Volume: calculated and measured

SmBi2O4I (P4/mmm). Calculations give 19.44 Å³/atom with PBE, 18.96 Å³/atom with r2SCAN and 18.68 Å³/atom with r2SCAN+rVV10. Experiment gives 18.60 Å³/atom (diffraction).

Pr2O2Se (P-3m1). Calculations give 20.15 Å³/atom with r2SCAN, 20.26 Å³/atom with SevenNet-l3i5 (machine-learned potential), 20.5 Å³/atom with CHGNet 0.3.0 (machine-learned potential), 18.36 Å³/atom with PBEsol and 20.36 Å³/atom with PBE. In the lab it is 19.66 Å³/atom (diffraction) and 19.57 Å³/atom (diffraction).

KUVO6 (P21/c). Calculations give 15.92 Å³/atom with r2SCAN and 15.33 Å³/atom with r2SCAN+rVV10. In the lab it is 15.65 Å³/atom (diffraction).

C6H14ClEuN10O7 (P-1). Calculations give 9.84 Å³/atom with r2SCAN+rVV10. In the lab it is 10.43 Å³/atom (291 K, diffraction).